Q: What does PET-OMat-S (machine-learned potential) give for ScGaAl$_{2}$N$_{4}$ (P4mm)?
A: The elastic stiffness coefficient c$_{44}$ is 189.9 GPa, the Poisson's ratio ν$_{H}$ in the Hill approximation is 0.206, the polycrystalline longitudinal sound velocity is 9.277 km s⁻¹, the transverse acoustic velocity v$_{T}$ in polycrystalline form is 5.644 km s⁻¹ and the θ$_{D}$^el is 871.5 K.

Task: estimate the PET-OMat-S (machine-learned potential) result for Al$_{3}$AsSb$_{2}$ (I$\bar{4}$m2).
Answer: elastic stiffness coefficient c$_{44}$ 40.22 GPa, Poisson's ratio ν$_{H}$ in the Hill approximation 0.256, Vickers hardness (empirical model) 4.733 GPa, polycrystalline longitudinal sound velocity 4.907 km s⁻¹, transverse acoustic velocity v$_{T}$ in polycrystalline form 2.812 km s⁻¹ and θ$_{D}$^el 306.7 K

Q: What does DFT (PBEsol) give for cubic SnHfO$_{3}$?
A: The elastic stiffness coefficient c$_{44}$ is 63.99 GPa, the Poisson's ratio ν$_{H}$ in the Hill approximation is 0.294, the polycrystalline longitudinal sound velocity is 5.953 km s⁻¹, the transverse acoustic velocity v$_{T}$ in polycrystalline form is 3.218 km s⁻¹ and the θ$_{D}$^el is 445.4 K.

Task: estimate the PET-OMat-S (machine-learned potential) result for ordered Mg0.25Hg0.75Se0.125S0.125Te0.75 (R3m).
Answer: elastic stiffness coefficient c$_{44}$ 10.56 GPa, Poisson's ratio ν$_{H}$ in the Hill approximation 0.331, polycrystalline longitudinal sound velocity 2.817 km s⁻¹, transverse acoustic velocity v$_{T}$ in polycrystalline form 1.417 km s⁻¹ and θ$_{D}$^el 146.0 K

Task: estimate the PET-OMat-S (machine-learned potential) result for IrCo2Ni (P3m1).
Answer: elastic stiffness coefficient c$_{44}$ 83.01 GPa, Poisson's ratio ν$_{H}$ in the Hill approximation 0.288, polycrystalline longitudinal sound velocity 5.228 km s⁻¹, transverse acoustic velocity v$_{T}$ in polycrystalline form 2.854 km s⁻¹ and θ$_{D}$^el 413.2 K

Q: What does DFT (PBEsol) give for Co (Fm$\bar{3}$m)?
A: The elastic stiffness coefficient c$_{44}$ is 162.9 GPa, the largest local spin magnetic moment μ$_{spin}$ is 1.631 μB, the Poisson's ratio ν$_{H}$ in the Hill approximation is 0.295, the polycrystalline longitudinal sound velocity is 6.467 km s⁻¹, the transverse acoustic velocity v$_{T}$ in polycrystalline form is 3.488 km s⁻¹ and the θ$_{D}$^el is 531.1 K.
Experimentally, it has a C44 of 92 GPa (298 K), a Poisson's ratio of 0.337 (β (fcc), 298 K) and a Debye temperature of 410 K (cubic). Experimentally, Co (P63/mmc) has a transverse speed of sound of 3.1 km/s (293 K). Experimentally, Co (cubic close-packed (fcc), nanocrystalline, Fm-3m) has an ordered moment of 1.8 μB (film, 21.6 nm, for Co, 300 K, SQUID magnetometry). Experimentally, Co (hcp, P63/mmc) has a longitudinal speed of sound of 5730 m/s (293 K).

Task: estimate the MEAM (force field) result for MnFe$_{2}$Ni (P3m1).
Answer: elastic stiffness coefficient c$_{44}$ 43.74 GPa, Poisson's ratio ν$_{H}$ in the Hill approximation 0.355, polycrystalline longitudinal sound velocity 5.470 km s⁻¹, transverse acoustic velocity v$_{T}$ in polycrystalline form 2.591 km s⁻¹ and θ$_{D}$^el 381.9 K

Q: What does MACE-MPA-0 (machine-learned potential) give for ZrCrN$_{2}$ (P4/mmm)?
A: The elastic stiffness coefficient c$_{44}$ is 72.83 GPa, the Poisson's ratio ν$_{H}$ in the Hill approximation is 0.299, the polycrystalline longitudinal sound velocity is 7.292 km s⁻¹, the transverse acoustic velocity v$_{T}$ in polycrystalline form is 3.901 km s⁻¹ and the θ$_{D}$^el is 588.0 K.

Task: estimate the RPBE result for rock-salt HfN (Fm-3m).
Answer: elastic stiffness coefficient c$_{44}$ 113.0 GPa, Poisson's ratio ν$_{H}$ in the Hill approximation 0.258, polycrystalline longitudinal sound velocity 5.821 km s⁻¹, transverse acoustic velocity v$_{T}$ in polycrystalline form 3.324 km s⁻¹ and θ$_{D}$^el 482.3 K
Measurements on it find a C44 of 150 GPa (295 K, neutron scattering), a Poisson's ratio of 0.25 (cubic) and a Debye temperature of 291 K (NaCl type, 298 K, diffraction, X-ray Debye-Waller factors).

Task: estimate the MACE-MPA-0 (machine-learned potential) result for Ca$_{4}$As$_{2}$Se (P$\bar{6}$m2).
Answer: elastic stiffness coefficient c$_{44}$ 11.36 GPa, Poisson's ratio ν$_{H}$ in the Hill approximation 0.346, polycrystalline longitudinal sound velocity 4.566 km s⁻¹, transverse acoustic velocity v$_{T}$ in polycrystalline form 2.216 km s⁻¹ and θ$_{D}$^el 223.4 K

Q: What does PET-OMat-S (machine-learned potential) give for Ti2W2AlC3 (P3m1)?
A: The elastic stiffness coefficient c$_{44}$ is 143.2 GPa, the Poisson's ratio ν$_{H}$ in the Hill approximation is 0.232, the polycrystalline longitudinal sound velocity is 6.571 km s⁻¹, the transverse acoustic velocity v$_{T}$ in polycrystalline form is 3.882 km s⁻¹ and the θ$_{D}$^el is 558.4 K.

Task: estimate the vdW-DF-cx result for SrMgGe (F-43m).
Answer: elastic stiffness coefficient c$_{44}$ 11.21 GPa, Poisson's ratio ν$_{H}$ in the Hill approximation 0.285, polycrystalline longitudinal sound velocity 4.112 km s⁻¹, transverse acoustic velocity v$_{T}$ in polycrystalline form 2.256 km s⁻¹ and θ$_{D}$^el 244.6 K